When tetragonal ordered Cd$_{0.5}$Hg$_{0.5}$Te [#115] is calculated with GGA-PBE, the elastic constant C44 is 18.82 GPa, the Poisson's ratio (Hill average) is 0.332, the longitudinal speed of sound in a polycrystal is 2.851 km/s, the transverse speed of sound in a polycrystal is 1.431 km/s and the elastic Debye temperature is 144.3 K.

When orthorhombic InCuPCl [#24] ((001) in-plane biaxial strain of +2%, no out-of-plane cell relaxation) is calculated with MACE-MPA-0 (machine-learned potential), the energy relative to the unstrained cell is 1.327 meV/atom and the mean in-plane stress, positive in tension is 0.738 GPa.

We ran GGA-PBEsol on monoclinic Ni$_{2}$Fe$_{3}$ [#12] (+2.4% equibiaxial strain in (100)) (remark: doubtful: the cells may differ in a second way, such as a distortion that only some of them made, so their differences needn't come from the stated change) and found that its density of states within about 0.2 eV of the Fermi level is 0.908 states/eV per atom, its spin polarisation near the Fermi level is -47.80 % and its energy relative to the unstrained cell is 4.142 meV/atom.

When monoclinic ordered Mg$_{0.25}$Cd$_{0.5}$Zn$_{0.25}$Se [#8] is calculated with GGA-PBEsol, the calculated band gap is 0.99 eV.

We ran PET-MAD-S 1.6 (machine-learned potential) on Sc2InAlN4 [I-4m2] (-0.8% biaxial strain in the (100) plane) and found that its volume is 10.9 Å³/atom.

When orthorhombic MoGeO$_{4}$ [#65] is calculated with GGA-PBE, the lattice constant a is 6.546 Å, the lattice constant b is 6.730 Å, the lattice constant c is 2.879 Å, the density is 6.091 g/cm³ and the mean distance to the nearest neighbour is 1.929 Å.

When a nanosheet of PbPS$_{3}$ (strained +2% along both in-plane axes) is calculated with CHGNet 0.3.0 (machine-learned potential), the energy relative to the unstrained cell is 1.753 meV/atom and the mean in-plane stress, positive in tension is 0.338 N/m.

When rhombohedral CuHFCl [#160] (+2% equibiaxial strain in (0001)) is calculated with PBE+D3(BJ), the lattice constant a is 3.930 Å, the density is 2.748 g/cm³, the mean distance to the nearest neighbour is 1.560 Å, the shortest distance from H to its first shell of neighbours is 0.955 Å, the longest distance from H to its first shell of neighbours is 0.955 Å and the strain normal to the (0001) plane is -0.878 %.

When a nanosheet of PbSiSe$_{2}$Te is calculated with HSE, the calculated band gap is 0.00 eV.

When tetragonal TiSnSr$_{2}$O$_{6}$ [#87] is calculated with GGA-PBE, the calculated band gap is 2.60 eV.

We ran GGA-PBEsol on Hf2CN [R-3m] (-0.5% biaxial strain in the (0001) plane) and found that its volume is 11.7 Å³/atom.

We ran RPBE on β-Si$_{3}$N$_{4}$ and found that its calculated smallest direct gap is 4.614 eV. As measured, Si3N4 (c (cubic), Fd-3m) has a band gap of 4.8 eV.

When La4Mn3FeSi4 [Pmm2] (+1.5% biaxial strain in the (001) plane) is calculated with PET-OMat-S (machine-learned potential), the energy relative to the unstrained cell is 3.265 meV/atom and the mean in-plane stress, positive in tension is 1.776 GPa.

We ran SevenNet-0 (machine-learned potential) on hexagonal AgCaAs [#194] and found that its shear modulus (Hill average) is 19.73 GPa, its Young's modulus (Hill average) is 52.91 GPa, its elastic constant C11 is 105.6 GPa, its elastic constant C12 is 71.80 GPa, its elastic constant C13 is 32.15 GPa and its elastic constant C33 is 59.53 GPa.

When cubic MgLi$_{3}$ [#225] is calculated with PBE+D4, the elastic constant C44 is 16.45 GPa and the Poisson's ratio (Hill average) is 0.342.

When monoclinic ordered In$_{0.75}$Ga$_{0.25}$Se [#6] is calculated with PET-MAD-S 1.6+D3(BJ) (machine-learned potential), the lowest optical phonon at the zone centre (negative if imaginary) is 40.27 cm⁻¹.

We ran r²SCAN on rhombohedral Ru$_{2}$N [#166] and found that its density of states within about 0.2 eV of the Fermi level is 1.042 states/eV per atom and its mean Fermi velocity is 4.410 10⁵ m/s.

When monoclinic Al$_{6}$Ni$_{5}$Co [#10] (-2.4% equibiaxial strain in (001)) is calculated with GGA-PBE, the calculated band gap is 0.00 eV.

When rhombohedral ZnNi$_{4}$ [#166] is calculated with GGA-PBE, the volume is 11.4 Å³/atom.

When HfTi2O6 [C2] is calculated with GGA-PBEsol, the lattice constant a is 10.29 Å, the lattice constant b is 5.730 Å, the lattice constant c is 6.394 Å, the density is 3.261 g/cm³, the mean distance to the nearest neighbour is 1.821 Å and the β of the conventional cell is 90.88 °.

We ran PBE+U on hexagonal In$_{6}$Au$_{2}$GdNa$_{3}$ [#194] and found that its lattice constant a is 9.765 Å and its lattice constant c is 7.608 Å.

We ran PW91 on hexagonal Ti$_{2}$P$_{4}$Te [#187] and found that its volume is 25.1 Å³/atom.

When Pb3ZrHf2O9 [Pm] is calculated with GGA-PBE, the volume is 14.7 Å³/atom.

When monoclinic ReMo$_{2}$TaS$_{8}$ [#10] is calculated with r2SCAN+rVV10 (remark: doubtful: it includes the strain energy of another functional's geometry), the formation energy is -0.77 eV/atom.

When monoclinic WNbS$_{2}$Se$_{2}$ [#6] is calculated with GFN1-xTB (tight binding), the volume is 17.5 Å³/atom.

When monoclinic HgZnCd$_{4}$Te$_{6}$ [#6] is calculated with PET-OMat-S (machine-learned potential), the volume is 35.2 Å³/atom.

When tetragonal SbGaAs$_{2}$ [#115] is calculated with GGA-PBE, the density of states within about 0.2 eV of the Fermi level is 0.464 states/eV per atom and the mean Fermi velocity is 5.143 10⁵ m/s.

We ran r²SCAN on Zn4InCrO7 [P63/mmc] and found that its largest spin moment on one atom is 2.920 μB.

When rhombohedral ZnGeN$_{2}$ [#160] (-0.8% equibiaxial strain in (0001)) is calculated with GGA-PBEsol, the strain normal to the (0001) plane is 0.428 %.

When In3As2Sb [P3m1] is calculated with PBEsol+D3(BJ), the calculated band gap is 0.00 eV.

We ran PBEsol0 on hexagonal AlYLa$_{2}$O$_{6}$ [#187] and found that its calculated band gap is 5.60 eV.

We ran MACE-MPA-0 (machine-learned potential) on rutile NiF$_{2}$ [#136] and found that its volume is 11.3 Å³/atom. When NiF2 (P42/mnm) is measured, the volume is 11.11 Å³/atom (diffraction).